We ran LDA on Hf₄CN₃ (Pm3̄m, #221) (remark: doubtful: it includes the strain energy of another functional's geometry) and found that its E_mix (ref. HfC and HfN, both Fm3̄m) is -38.23 meV/atom. We ran PBEsol on Si2P2O (Cmc21) and found that its bulk modulus is 36 GPa. When hexagonal lithium phosphide is calculated with PBE, the average volume per atom is 15.1 A^3/atom. Experiment gives Li3P (P63/mmc) a volume of 14.63 Å³/atom (167 K, diffraction). We ran PBEsol on rock salt nickel hydride and found that its average volume per atom is 6.2 A^3/atom. When Ca₂PI (R3̄m, #166) (biaxially strained by -2.4% in the (112̄0) plane) is calculated with mBJ, the harmonic mean of the directional hole effective masses is 0.870 m₀. When magnesium oxide (Fm3̄m, #225) (-0.8% [001] uniaxial strain) is calculated with PBE, the harmonic mean of the directional hole effective masses is 0.861 m₀. When the Ru-Pd compound RuPd₃ (Pm3̄m, #221) is calculated with PW91 (remark: doubtful: it includes the strain energy of another functional's geometry), the mixing enthalpy (reference states: Pd and Ru, both in space group Fm3̄m) is 169.6 meV/atom. We ran HSE06@PBE on the sodium lithium phosphide NaLi₂P (Fm3̄m, #225) and found that its calculated band-gap energy is 2.14 eV. When the tungsten niobium silicide WNbSi₄ (P4/mmm, #123) is calculated with PBEsol, the second-order elastic constant C33 is 478.7 GPa, the second-order elastic constant C44 is 207.6 GPa, the Poisson's ratio (Voigt–Reuss–Hill average) is 0.178, the longitudinal wave speed cL in a polycrystal is 7.479 km/s, the polycrystalline shear wave velocity is 4.680 km/s and the Debye temperature ΘD from the average sound velocity is 638.6 K. When parascandolaite (potassium magnesium fluoride) is calculated with PBEsol, the CBM effective mass is 0.51 m₀. When AlB2-type tantalum diboride (P6/mmm, #191) (applied [11̄00]–[0001] shear of +5.4%) is calculated with MACE-MPA-0 (machine-learned potential), the strain energy is 24.08 meV/atom and the shearing stress (τ) is 15.39 GPa. We ran MS2 on rock salt zirconium nitride (pressure: 5 GPa) and found that its average volume per atom is 11.7 A^3/atom. When ZrN (Fm-3m) at ambient pressure is measured, the volume is 11.99 Å³/atom (diffraction).